DFT results

Formula, Symmetry, System, measured, Functional, Result
AlSnF5, P2_1, -, -, HSE06, theoretical least direct gap 5.55 eV; theoretical band gap with spin-orbit coupling 5.44 eV
lead fluorochloride, Pnma, -, "PbClF (P4/nmm): optical gap 4.59 eV (single crystal, transmission edge); PbClF (matlockite, P4/nmm): density 7.12 g/cm³ (measured specific gravity)", HSE06, theoretical least direct gap 5.16 eV; density 6.71 g/cm³; energy above competing phases 6 meV/atom
LuAgSe2, P2_12_12_1, -, -, HSE06, theoretical least direct gap 2.02 eV
SiPCl, Pnnm, -, -, HSE06, theoretical least direct gap 3.27 eV
Sn2GeSe3, P3m1, -, -, HSE06, theoretical least direct gap 0.34 eV
Cu2BeF6, P2_1/c, -, -, r2SCAN+rVV10, theoretical least direct gap 1.13 eV
BiInTeSe2, P6_3mc, non-spin-polarized, -, HSE06+D3, theoretical least direct gap 1.09 eV; density 7.43 g/cm³
Bi2SnSe4, R-3m, -, -, HSE06, theoretical least direct gap 0.74 eV
HgZn3Ge2S8, C2, -, -, HSE06, theoretical least direct gap 3.12 eV
Ca2CdAs2, Cmc2_1, -, band gap 1.0 eV (UV/vis absorption), HSE06, theoretical least direct gap 1.55 eV; density 4.43 g/cm³; energy above competing phases -48 meV/atom
copper tungsten selenide, I-42m, -, -, HSE06, theoretical least direct gap 2.28 eV
NaLi3I4, Pmn2_1, -, -, r²SCAN, theoretical least direct gap 4.79 eV
PbGeSe2, R-3m, -, -, HSE06, theoretical least direct gap 0.41 eV
Sc(SCN)S, P21/m, -, -, LDA, theoretical least direct gap 1.56 eV
CdTiO3, Pna21, -, "CdTiO3 (Pnma): band gap 2.8 eV (powder, diffuse reflectance)", HSE06, theoretical least direct gap 3.98 eV
alarsite (aluminium arsenate), -, -, -, HSE06, theoretical least direct gap 6.35 eV
NaRhSeS, P3m1, -, -, HSE06, theoretical least direct gap 2.06 eV
thortveitite-type scandium pyrogermanate, -, -, -, HSE06, theoretical least direct gap 6.36 eV
lead(II) bromide, P321, -, "PbBr2 (Pnma): optical gap 3.97 eV (8 K, polarized reflectance)", r²SCAN, theoretical least direct gap 3.19 eV
CsClF, I4/mmm, -, -, HSE06, theoretical least direct gap 4.82 eV
Sr4GeS5, P2_1/m, -, -, r2SCAN+rVV10, theoretical least direct gap 1.06 eV
Rb2VOF5, I4mm, -, -, HSE06, theoretical least direct gap 4.98 eV
chromium selenide bromide, Amm2, -, -, HSE06, theoretical least direct gap 1.24 eV
In4GeSiS4, P2_1/m, -, -, HSE06, theoretical least direct gap 1.57 eV; density 4.11 g/cm³
Ca2NI, R-3m, -, -, HSE06, theoretical least direct gap 3.46 eV
NaSn2(AsO4)3, R-3, -, -, r2SCAN+rVV10, theoretical least direct gap 3.63 eV
LuVN2, P63/mmc, -, -, r²SCAN, theoretical least direct gap 0.38 eV
NaMnAs, P4/nmm, -, -, HSE06, theoretical least direct gap 1.87 eV
calcium hexafluorozirconate, P-1, -, -, HSE06, theoretical least direct gap 8.68 eV
lead monoxide, P2_1/m, -, "PbO (P4/nmm): smallest direct gap 2.84 eV (300 K, optical absorption)", HSE06, theoretical least direct gap 3.22 eV
LiAlSi, F-43m, -, -, HSE06, theoretical least direct gap 2.29 eV; density 2.00 g/cm³; energy above competing phases -99 meV/atom
Nb3SbS6, P6_3/mcm, -, -, HSE06, theoretical least direct gap 0.75 eV